DFT results

Nb substituting for Mo in wolframite-type NiMoO4 [P2/c] (1 in 4) was studied in hybrid DFT (HSE06), where its calculated widest gap near the Fermi level equals 1.390 eV, its calculated gap between filled and empty levels equals 0.625 eV, its net spin moment of the cell equals 7 μB and its largest spin moment on one atom equals 1.702 μB. Measurements on undoped NiMoO4 (P2/c) find a band gap of 1.7 eV (polycrystal, 295 K, optical reflectance edge).
Within r2SCAN+rVV10, the neutral O self-interstitial in PdCoO3 [R-3] (40-atom supercell, elemental reference states) is found to have a formation energy of 2.4 eV.